Task: estimate the vdW-DF-cx result for FeIr$_7$ (space group Fm$\bar{3}$m).
Answer: theoretical band-gap energy 0.0 eV

Task: estimate the MS1 result for Lu2S3 (space group R-3m) (-1% biaxial strain in the (0001) plane).
Answer: theoretical band-gap energy 2.6 eV
Experimentally, unstrained Lu2S3 (corundum, R-3c) has a band gap of 3.18 eV.

Task: estimate the LDA result for Tl$_2$SeCl$_4$Br$_2$ (space group I4/mmm) (+3% equibiaxial strain in (001)).
Answer: theoretical band-gap energy 2.2 eV

Q: What does HSE06 give for Cu$_2$CdSiTe$_4$ (space group C2)?
A: The theoretical band-gap energy is 1.4 eV.

Task: estimate the N12-SX result for alpha-WCl$_6$ (strained +2.25% in shear between [1$\bar{1}$00] and [11$\bar{2}$0]).
Answer: theoretical band-gap energy 2.9 eV

Q: What does PBEsol give for MgZn$_5$O$_6$ (space group C222) (+0.8% equibiaxial strain in (010))?
A: The theoretical band-gap energy is 1.0 eV.

Task: estimate the HSE12s result for Ag$_3$CuS$_2$ (space group I4$_1$/a).
Answer: theoretical band-gap energy 2.0 eV
Experimentally, Ag3CuS2 (I41/amd) has an optical gap of 1.05 eV (at room temperature, by diffuse reflectance, on a powder).

Task: estimate the DD-r2SCANH result for LiAgSr2Te2F2 (space group P-4m2).
Answer: theoretical band-gap energy 3.6 eV

Q: What does TM give for MgSc$_2$Fe (space group P4/mmm) (+2% equibiaxial strain in (001))?
A: The theoretical band-gap energy is 0.0 eV.

Task: estimate the PBEsol+DMFT result for NbAg$_2$ (space group Immm).
Answer: theoretical band-gap energy 0.0 eV

Q: What does HSE06 give for CaSiP$_2$O$_8$ (space group C2/c) (under uniaxial strain of -3.6% in the [001] direction)?
A: The theoretical band-gap energy is 7.8 eV.

Q: What does HISS give for Ba2ScBiN6 (space group P4/mmm) (+2.4% uniaxial strain along [110], other dimensions held)?
A: The theoretical band-gap energy is 0.0 eV.

Q: What does r²SCAN give for Co$_4$Al$_3$Ge (space group Pmmm) (under uniaxial strain of -3% in the [001] direction)?
A: The theoretical band-gap energy is 0.0 eV.

Q: What does PBEsol give for chalcostibite CuSbS2 (space group Pnma) (-1.2% uniaxial strain along [010])?
A: The theoretical band-gap energy is 0.6 eV.
In experiments on CuSbS2 (Pnma), the band gap is 1.5 eV (direct, p-type).

Task: estimate the PBEsol0 result for β-MgMoO$_4$ (space group C2/m) (-2.25% biaxial strain in (001), no Poisson relaxation).
Answer: theoretical band-gap energy 6.0 eV
In the lab, MgMoO4 (C2/m) shows an optical gap of 4.97 eV (the energy at which the edge's Urbach tails converge, from 100 to 500 K, by optical absorption, on a single crystal).

Q: What does r2SCAN+D3(BJ) give for NbTeSe (space group P$\bar{3}$m1)?
A: The theoretical band-gap energy is 0.0 eV.